First-principles data

crystal & symmetry & functional & Raman scattering efficiency of the strongest peak above 50 cm⁻¹ (HSE06) [10⁻⁹ per cm and steradian] & HSE06 Raman efficiency summed over all non-longitudinal modes above 50 cm⁻¹ [10⁻⁹ per cm and steradian] & area of the most intense Raman band as a percentage of the total spectral area (HSE06) [%] & frequency of the highest optical mode at Γ calculated with the HSE06 hybrid functional, neglecting LO–TO splitting [cm⁻¹] & measured \\
\hline
orthorhombic SbSeI & Pnma & HSE06+D3 & 12888.9 & 50784.1 & 25 & 225 & SbSeI (Pnma): highest zone-centre phonon = 207 cm⁻¹ (film, Raman) \\